DFT results

BiSbSeTe2 (C2/m) / PBE+D3(BJ) / E_f -0.2 eV atom⁻¹
YTaO4 (P21) / DFT (PBE) / E_f -3.2 eV atom⁻¹; vs observed: YTaO4 (M' monoclinic, P2/c): formation enthalpy -2067 kJ/mol (powder, 298 K, oxide melt solution calorimetry with literature oxide enthalpies)
NbTaP2O10 (P4mm) / r²SCAN+rVV10 (remark: doubtful: it includes the strain energy of another functional's geometry) / E_f -2.8 eV atom⁻¹
AlGa3TeSeS2 (P1) / SevenNet-l3i5 (machine-learned potential) / E_f -0.5 eV atom⁻¹
γ-gallium(II) selenide, 2D form, 1 layer / r²SCAN+D4 (remark: doubtful: it includes the strain energy of another functional's geometry) / E_f -0.6 eV atom⁻¹
Ni3Ru (Pmmn) / DFT (LDA) (remark: doubtful: it includes the strain energy of another functional's geometry) / E_f 0.1 eV atom⁻¹
Zn2CdSe3 (P3m1) / DFT (PBE) / E_f -0.7 eV atom⁻¹
Ti4Pt4Sn3Pb (P-43m) / DFT (PBE) (remark: doubtful: it includes the strain energy of another functional's geometry) / E_f -0.7 eV atom⁻¹
PbSiCS (R3m), 2D form, 1 layer / PBE+D3(BJ) / E_f 0.4 eV atom⁻¹
SnTiO4 (Cmmm) / DFT (LDA) / E_f -2.6 eV atom⁻¹
CsCl-type ZnTi / DFT (PBEsol) / E_f -0.2 eV atom⁻¹
Pt2Mo-type Ni2V / DFT (LDA) / E_f -0.3 eV atom⁻¹
rhombohedral perovskite lanthanum aluminum oxide / MACE-MPA-0 (machine-learned potential) / E_f -3.5 eV atom⁻¹; vs observed: formation enthalpy -3588 kJ/mol for La2Al2O6 (298 K)
zinc-blende boron monophosphide (F-43m) / DFT (PBE) (remark: doubtful: it includes the strain energy of another functional's geometry) / E_f -0.4 eV atom⁻¹; vs observed: formation enthalpy -27.6 kcal/mol (cubic, 298 K)
zirconium(IV) chloride (ZrCl4) (P2/c) / PBE+D3(BJ) / E_f -1.9 eV atom⁻¹; vs observed: formation enthalpy -230 kcal/mol (298 K)
HgZn3Cd2Mg2Te8 (Cm) / DFT (PBEsol) / E_f -0.4 eV atom⁻¹
BiSb3Se2Te4 (Pm) / SevenNet-0 (machine-learned potential) / E_f -0.2 eV atom⁻¹
SnSiGe2 (Pmn21) / DFT (PBE) (remark: doubtful: it includes the strain energy of another functional's geometry) / E_f 0.1 eV atom⁻¹
rock-salt ZrN (Fm-3m) / DFT (PBE) / E_f -1.8 eV atom⁻¹; vs observed: formation enthalpy -365.3 kJ/mol (298 K, NIST-JANAF thermochemical tables)
PdAuSn8 (C222) / DFT (PBE) / E_f -0.2 eV atom⁻¹
Hf4C3N (Pm-3m) / DFT (PBE) / E_f -1.2 eV atom⁻¹
NbTa2N3 (P-62m) / PET-MAD-S 1.6 (machine-learned potential) / E_f -1.3 eV atom⁻¹
Al3PdNi2Y3 (P-6) / revPBE (remark: doubtful: it includes the strain energy of another functional's geometry) / E_f -0.7 eV atom⁻¹
Bi4SSeTe4 (C2/m), sheet, 1 layer / PBE+D3(BJ) / E_f -0.2 eV atom⁻¹
CdTeMoO6 (P-42_1m) / DFT (LDA) (remark: doubtful: it includes the strain energy of another functional's geometry) / E_f -1.8 eV atom⁻¹
Ni3FeB2 (Fmm2) / PET-OMat-S (machine-learned potential) (remark: not the ground state) / E_f -0.2 eV atom⁻¹
Hf2S2SeTe (Pm), sheet, 1 layer / rev-vdW-DF2 (remark: doubtful: it includes the strain energy of another functional's geometry) / E_f -1.4 eV atom⁻¹
Fe5Co2Pt2Ni (P2/m) / MACE-MPA-0 (machine-learned potential) / E_f -0.1 eV atom⁻¹
Ba2SnPbTi4O12 (Amm2) / rSCAN (remark: doubtful: it includes the strain energy of another functional's geometry) / E_f -3.0 eV atom⁻¹
MgNa4Te2Br2 (I4/mmm) / DFT (PBE) / E_f -1.1 eV atom⁻¹
InBNP (P3m1) / MACE-MPA-0 (machine-learned potential) / E_f -0.1 eV atom⁻¹
β-TaNO / DFT (PBEsol) / E_f -2.1 eV atom⁻¹